{"compound": "ε-Ag3Sn (100)", "space_group": "Pmmn, orthorhombic", "system": "11.9 Å slab", "method": "PBEsol", "surface energy σ [J m-2]": 0.77}
{"compound": "GaAl2Sb3", "space_group": "P3m1", "system": "(11-20) surface, 4.4 Å film", "method": "HSE06@PBE", "calculated direct gap E_g,dir [eV]": 1.935}
{"compound": "MoS4W", "space_group": "P-6m2, hexagonal", "system": "neutral native S interstitial (S_i), 24-atom cell, chemical potentials of the pure elements", "method": "PW91", "remark": "doubtful: it includes the strain energy of another functional's geometry", "defect formation enthalpy ΔH_f [eV]": 3.06}
{"compound": "TaWMoN3", "space_group": "P3m1", "system": "Hf substituting for W, 1 in 4", "method": "r2SCAN+rVV10", "D(E) averaged from about 0.4 eV below to about 0.4 eV above E_F [states/eV per atom]": 0.369}
{"compound": "N3VZr2 (10-10)", "space_group": "P-3m1, trigonal", "system": "8.1 Å slab", "method": "PBE", "remark": "doubtful", "calculated band gap [eV]": 0.00}
{"compound": "CoGeIrSi (100)", "space_group": "P2_1, monoclinic", "system": "9.3 Å slab", "method": "r²SCAN", "work function φ [eV]": 4.64}
{"compound": "tetragonal O3RuSr", "space_group": "I4/mcm, tetragonal", "experiment": "O3RuSr (Pnma): ordered moment 1.4 μB (for Ru, neutron powder diffraction)", "method": "LDA", "D(E) averaged from about 0.4 eV below to about 0.4 eV above E_F [states/eV per atom]": 0.669, "spin polarization near the Fermi level [%]": -10.56, "largest atomic spin magnetic moment [μ_B]": 0.871}
{"compound": "Bi4S3Te3", "space_group": "Cm, monoclinic", "method": "PBE+D3(BJ)", "volume per atom [Å³ per atom]": 29.1}
{"compound": "O4SnZn2", "space_group": "Pbam, orthorhombic", "method": "r²SCAN", "formation energy from the elements [eV atom⁻¹]": -1.73}
{"compound": "Nb2CO2Se", "space_group": "P21", "system": "(100) surface, 16.3 Å film", "method": "PBEsol", "electron affinity χ [eV]": 5.92}
{"compound": "rutile GeO2 (100)", "system": "8.8 Å slab", "experiment": "bulk GeO2 (rutile, P42/mnm): band gap 4.68 eV (10 K, optical absorption)", "method": "LDA", "calculated band gap [eV]": 2.29}
{"compound": "HgMg3O6Zn2", "space_group": "P1, triclinic", "method": "LDA", "volume per atom [Å³ per atom]": 12.4}